Calculations on zirconium(IV) bromide (ZrBr₄) (P2/c) with rVV10 yield an atomic volume of 32.2 A^3/atom.
With PBEsol, we obtain for MgSe₄Te₂Zn₅ (P3m1) an atomic volume of 24.9 A^3/atom.
Calculations on Co₂LaMn₂P₄Y (C222) with r²SCAN yield an atomic volume of 15.1 A^3/atom.
With LDA, we obtain for BaLa₂Ru (R3m) an atomic volume of 34.6 A^3/atom.
With r²SCAN, we obtain for Ag₄STe₃Ti (Cm) an atomic volume of 27.5 A^3/atom.
With HSE06, we obtain for HfZr2 (P6/mmm) an atomic volume of 22.7 A^3/atom.
Calculations on CdAl4Sb4Te (R3m) with mBEEF yield an atomic volume of 30.4 A^3/atom.
With HISS, we obtain for Y2Ir2Ga (Immm) an atomic volume of 20.0 A^3/atom.
With PBEsol, we obtain for Co₅Mo₂Pt (Amm2) an atomic volume of 11.8 A^3/atom.
Calculations on AsAuBe (P6₃mc) with PBEsol yield an atomic volume of 16.9 A^3/atom.
Calculations on Mg₅Y (P6/mmm) with MACE-MPA-0 (machine-learned potential) yield an atomic volume of 25.4 A^3/atom.
With r²SCAN, we obtain for AlGa₃In₂P₆ (P4̄m2) an atomic volume of 22.0 A^3/atom.
Calculations on O₈SSeTe₂ (Cm) (+3% biaxial strain in the (010) plane) with r²SCAN yield an atomic volume of 16.3 A^3/atom.
In the lab, unstrained PbSe (Fm-3m) shows a volume of 28.71 Å³/atom (diffraction). With HSE06, we obtain for rock-salt PbSe (Fm-3m) (-1.2% uniaxial strain along [111]) an atomic volume of 29.3 A^3/atom.
Calculations on Ca₂O₄Ti (I4/mmm) with PET-OMAD-S+D3(BJ) (machine-learned potential) yield an atomic volume of 11.9 A^3/atom.
Calculations on CsKPdGe2 (P-6m2) (+2% biaxial strain in the (10-10) plane) with B3LYP yield an atomic volume of 47.0 A^3/atom.
Calculations on CaCl₂Cs₂I₂ (I4/mmm) with PBEsol yield an atomic volume of 39.3 A^3/atom.
Calculations on AgAuS (P2₁/m) (-1% biaxial strain in the (100) plane) with rVV10 yield an atomic volume of 23.1 A^3/atom.
Calculations on LaTaNbAu2 (I-4m2) with HSE06 yield an atomic volume of 21.8 A^3/atom.
With PBEsol, we obtain for zinc-blende magnesium selenide (+1.5% biaxial strain in the (001) plane) an atomic volume of 26.4 A^3/atom.
With r2SCANh, we obtain for FO₂PbSc (P2₁/m) an atomic volume of 15.5 A^3/atom.
With vdW-DF, we obtain for AgAuS₂ (C2/m) (remark: doubtful: it relaxed to a cell whose proportions differ from the given one's by over 8%) an atomic volume of 23.4 A^3/atom.
With HSEsol+SOC, we obtain for ordered MgSb₁.₅As₀.₅ (C2) an atomic volume of 28.3 A^3/atom.
Calculations on ordered Cd₀.₅Hg₀.₅S (P3m1) (4 + 4 superlattice) with PBEsol yield an atomic volume of 25.0 A^3/atom.